Compound & Space group & System & Functional & Remark & Result & experiment \\
\hline
ordered CdSe$_{0.5}$S$_{0.5}$ & P$\bar{4}$m2, tetragonal & (001)-plane biaxial strain: +0.75% & Stillinger-Weber (force field) & - & volume 26.5 Å³/atom & - \\
SnCuO$_{2}$ & - & two-dimensional crystal, +2.4% in-plane uniaxial strain perpendicular to the shortest lattice vector & revPBE+D3(BJ)+U & doubtful & work function 5.13 eV & - \\
CoPd & Pmmn, orthorhombic & (010)-plane biaxial strain: -0.75% & PBEsol & - & volume 12.6 Å³/atom & - \\
Cu$_{2}$FeSe$_{3}$ & P$\bar{6}$m2, hexagonal & - & AM05 & not the ground state & magnetic moment 0.54 μB/atom & - \\
MnCoNi$_{2}$ & Pmmm, orthorhombic & (001)-plane biaxial strain: -1.6% & r2SCAN & not the ground state & density of states within about 0.2 eV of the Fermi level 0.506 states/eV per atom; mean Fermi velocity 4.501 10⁵ m/s; spin polarisation near the Fermi level -47.90 %; largest spin moment on one atom 3.533 μB & - \\
copper(I) gallium oxide (CuGaO$_{2}$) & R$\bar{3}$m, rhombohedral & lattice parameters set to CuAlO$_{2}$ values & SCAN & - & calculated band gap 1.68 eV & unstrained CuGaO2 (R-3m): band gap = 2.55 eV (powder, optical absorption) \\
Mo$_{2}$Al & Fm$\bar{3}$m, cubic & - & PET-OMat-S (machine-learned potential) & without LO-TO splitting & highest zone-center phonon 382 cm-1 & - \\
NaScZr$_{2}$O$_{6}$ & P4/mmm, tetragonal & - & MACE-MPA-0 (machine-learned potential) & - & formation energy -2.90 eV/atom & - \\
SnPtTe$_{4}$ & P$\bar{3}$m1, trigonal & - & r²SCAN+rVV10 & - & lowest optical phonon at the zone centre (negative if imaginary) 29.15 cm⁻¹ & - \\
B-alpha caesium tin iodide & - & under uniaxial strain of +2.4% in the [111] direction & MACE-MPA-0 (machine-learned potential) & - & volume 50.0 Å³/atom & unstrained CsSnI3 (Pnma): volume = 43.59 Å³/atom (300 K, diffraction) \\
InGa$_{2}$BSb$_{4}$ & P3m1, trigonal & - & LDA & - & formation energy 0.19 eV/atom & - \\
Y$_{2}$PTe$_{2}$O & P$\bar{3}$m1, trigonal & - & PBE & - & density 6.163 g/cm³; mean distance to the nearest neighbour 2.664 Å; lattice constant a 3.722 Å; lattice constant c 10.78 Å; mean distance from the O site to its 6 nearest neighbours 2.486 Å & - \\
ordered Sn$_{0.125}$Si$_{0.875}$C & Pm, monoclinic & (001)-plane biaxial strain: +1.5% & PBEsol & - & hole mass (harmonic mean over directions) 0.657 m_e & - \\
Mg2Zn2SeTe3 & Pmm2 & +3.6% shear strain between [001] and [010] & PET-MAD-S 1.6 (machine-learned potential) & without LO-TO splitting & highest zone-center phonon 286 cm-1 & - \\
GeTiCSn & R3m, rhombohedral & - & LDA & - & density of states within about 0.2 eV of the Fermi level 0.593 states/eV per atom; mean Fermi velocity 4.722 10⁵ m/s & - \\
bcc elemental iron & - & - & optB88-vdW & - & elastic constant C12 149.2 GPa; elastic constant C44 104.5 GPa; largest spin moment on one atom 2.116 μB; Poisson's ratio (Hill average) 0.304; longitudinal speed of sound in a polycrystal 6.130 km/s; transverse speed of sound in a polycrystal 3.254 km/s & C12 = 141 GPa (α, single crystal), C44 = 116 GPa (α, 298 K), ordered moment = 2.18 μB (for Fe, spin moment, 3d plus 4s, neutron diffraction), Poisson's ratio = 0.291 (treated as isotropic solid), longitudinal speed of sound = 5957 m/s (293 K), transverse speed of sound = 3240 m/s (298 K, Armco iron) \\
2H-Si$_{0.5}$Ge$_{0.5}$ & - & - & LDA & - & volume 20.6 Å³/atom & - \\
HfPtS$_{4}$ & P2/m, monoclinic & - & PBE+D3(BJ) & - & electron effective mass 0.43 m_e & - \\
GeBiSbSe$_{4}$ & - & two-dimensional crystal & PBEsol & doubtful & electron affinity 5.60 eV & - \\
HfZrO4 & Pc & +1.6% uniaxial strain along [010] & MACE-MPA-0 (machine-learned potential) & - & energy relative to the unstrained cell 2.482 meV/atom; uniaxial stress, positive in tension 4.209 GPa & - \\
Pd3Ni4 & R-3m & no spin & PBEsol & - & lattice constant a 2.626 Å; lattice constant c 43.36 Å; density 10.66 g/cm³; mean distance to the nearest neighbour 2.479 Å & - \\
InAl$_{5}$P$_{2}$As$_{4}$ & Pmm2, orthorhombic & (010)-plane biaxial strain: -2.4% & PBEsol & - & hole mass (harmonic mean over directions) 0.262 m_e; energy relative to the unstrained cell 12.37 meV/atom; mean in-plane stress, positive in tension -3.594 GPa & - \\
spinel ferrous chromite & - & - & r²SCAN+rVV10 & doubtful & density of states within about 0.4 eV of the Fermi level 0.385 states/eV per atom; spin polarisation near the Fermi level 98.59 % & - \\
ordered Ga$_{1.5}$Al$_{0.5}$NP & Cmm2, orthorhombic & - & PBEsol & - & lattice constant a 7.012 Å; lattice constant b 7.037 Å; lattice constant c 4.936 Å; density 4.447 g/cm³; mean distance to the nearest neighbour 2.070 Å; shortest distance from N to its first shell of neighbours 1.953 Å & - \\
Ru$_{4}$Pt & P$\bar{3}$m1, trigonal & (0001)-plane biaxial strain: -1% & r2SCAN & - & density of states within about 0.2 eV of the Fermi level 0.884 states/eV per atom; energy relative to the unstrained cell 5.495 meV/atom; mean in-plane stress, positive in tension -6.488 GPa & - \\
Zr$_{2}$CrN & P6$_{3}$/mmc, hexagonal & - & PBE & - & density of states within about 0.2 eV of the Fermi level 0.589 states/eV per atom; spin polarisation near the Fermi level 1.45 %; largest spin moment on one atom 2.341 μB & - \\
rhombohedral barium metatitanate & - & under uniaxial strain of -1.5% in the [0001] direction & rigid-ion Morse (force field) & doubtful & energy relative to the unstrained cell 2.860 meV/atom; uniaxial stress, positive in tension -4.757 GPa & - \\
ordered Sn$_{0.25}$Ge$_{0.75}$Se & Pm, monoclinic & under uniaxial strain of +2% in the [100] direction & LDA & doubtful & hole mass (harmonic mean over directions) 0.360 m_e & - \\
AuH$_{4}$BiO$_{4}$ & P2/m, monoclinic & - & r2SCAN & doubtful: it includes the strain energy of another functional's geometry & formation energy -0.89 eV/atom & - \\
IrMn & C2/m, monoclinic & - & vdW-DF-cx & - & calculated band gap 0.00 eV & - \\
CoFePt$_{3}$Ni$_{3}$ & P$\bar{4}$m2, tetragonal & - & PBE & - & lattice constant a 3.712 Å; lattice constant c 7.537 Å; density 14.01 g/cm³; mean distance to the nearest neighbour 2.601 Å & - \\
TiWRu$_{2}$ & P4/mmm, tetragonal & - & PBE+SOC & - & density of states within about 0.2 eV of the Fermi level 0.728 states/eV per atom; mean Fermi velocity 4.422 10⁵ m/s & - \\